Compound & Symmetry & System & Method & Result & measured \\
\hline
Br7SrTa & P2_1/m, #11 & - & DFT (r2SCAN) & enthalpy of formation -1.6 eV per atom & - \\
L21 Co2MnSi & - & - & DFT (PBEsol) & bulk elastic modulus 245 GPa & - \\
Ca4GeS3Te2 & C2, #5 & under uniaxial strain of -2.4% in the [100] direction, other dimensions fixed & SevenNet-l3i5 (machine-learned potential) & E_strained − E_unstrained 4.243 meV/atom; axial stress under uniaxial loading (tensile positive) -2.162 GPa & - \\
HfTa4W5 & P4/mmm & - & PET-OMAD-S (machine-learned potential) & bulk elastic modulus 212 GPa & - \\
nevskite (BiSe) & - & uniaxial [1-100] strain of +1.5% & rVV10 & E_strained − E_unstrained 0.876 meV/atom; axial stress under uniaxial loading (tensile positive) 0.709 GPa & - \\
CGa2Hf6 & P4/mmm, #123 & - & DFT (PBEsol) & cell volume per atom 18 Å3/atom & - \\
O6Ta2Zn & C2, #5 & (001)-plane biaxial strain: -2.4% & DFT (PBEsol) & cell volume per atom 12 Å3/atom & unstrained O6Ta2Zn (Pbcn): volume 11.32 Å³/atom (diffraction) \\
O4Ru2Yb & P2/m, #10 & - & DFT (r2SCAN) & density 8.427 g/cm^3; mean nearest-neighbour distance 1.976 Å; length of lattice vector c 9.161 Å; interaxial angle β in the conventional cell 101.5 °; mean bond length between the Ru site and its 5 nearest neighbours 2.038 Å & - \\
IrO2 & R-3m, #166 & - & MS-B86bl & average DOS within approximately ±0.2 eV of the Fermi level 0.843 states/eV per atom; average band velocity magnitude at E_F 2.408 10⁵ m/s & - \\
Ti3Mg5 & Pmmm & - & PET-OMat-S (machine-learned potential) & cell volume per atom 20 Å3/atom & - \\
AlAu2Li & Fm-3m, #225 & - & DFT (PBEsol) & average DOS within approximately ±0.2 eV of the Fermi level 0.249 states/eV per atom; average band velocity magnitude at E_F 12.82 10⁵ m/s; polycrystalline shear modulus in the Voigt-Reuss-Hill approximation 39.12 GPa; isotropic Young's modulus in the Voigt–Reuss–Hill (VRH) scheme 105.1 GPa; C11 135.8 GPa; C12 99.63 GPa & - \\
ScNbMnFe & P42/mmc & +4.5% biaxial strain in the (001) plane & DFT (PBEsol) & strain along the (001) plane normal -2.728 % & - \\
CdO6V2 & Amm2, #38 & - & B3PW91 & calculated direct band gap 3.668 eV & - \\
Ag3AsSe3 & R3c, #161 & (0001)-plane biaxial strain: +1.5% & DFT (PBEsol) & cell volume per atom 22 Å3/atom & unstrained Ag3AsSe3 (R3c): volume 23.06 Å³/atom (diffraction) \\
O2Sc & C2/m, #12 & (001)-plane biaxial strain: -1.2% & hybrid DFT (HSE06) & calculated energy gap 5.2 eV & - \\
C10H6S2 & P-1, #2 & keeping the C10H6Se2 lattice & rVV10 & average electron effective mass 1.70 mₑ & - \\
RuTa7 & Im-3m, #229 & - & DFT (PBEsol) & average DOS within approximately ±0.2 eV of the Fermi level 1.104 states/eV per atom; polycrystalline shear modulus in the Voigt-Reuss-Hill approximation 52.79 GPa; isotropic Young's modulus in the Voigt–Reuss–Hill (VRH) scheme 146.7 GPa; C11 304.3 GPa; C12 178.4 GPa; C44 46.91 GPa & - \\
chalcopyrite CuGaS2 & I-42d, #122 & under uniaxial strain of +1.5% in the [100] direction, other dimensions fixed & DFT (LDA) & average electron effective mass 0.14 mₑ & unstrained CuGaS2 (I-42d): electron mass 0.13 m_e (phase-shift-difference) \\
BMg2N3Zn & P6_3/mmc, #194 & - & MN12-L & calculated energy gap 0.9 eV & - \\
Al5FeHf & P4/mmm, #123 & (110)-plane biaxial strain: -2.4% & rMS-RPBEl & cell volume per atom 16 Å3/atom & - \\
AgAuK2P2Rb2 & Pm, #6 & - & WC & calculated direct band gap 1.029 eV & - \\
C12H4P2Se2 & P-1, #2 & 4 GPa & r2SCAN+D3(BJ) & calculated direct band gap 0.283 eV & - \\
Ba2AuP & R3m & - & DFT (r2SCAN) & C33 44.68 GPa; C44 14.44 GPa; Hill-averaged Poisson ratio 0.284; speed of sound (longitudinal, polycrystalline) 2.829 km s⁻¹; speed of sound (shear waves, polycrystal) 1.554 km s⁻¹; Debye temperature from elastic constants 155.0 K & - \\
CdPbSe6Sn4 & C2/m, #12 & - & hybrid DFT (HSE06) & optical absorption threshold at 10 per micron 1.311 eV; 589 nm reflectivity 53.53 %; index of refraction at 589 nm 5.039; k (589 nm) 2.628; index of refraction at 193 nm 0.936; k (193 nm) 1.543 & - \\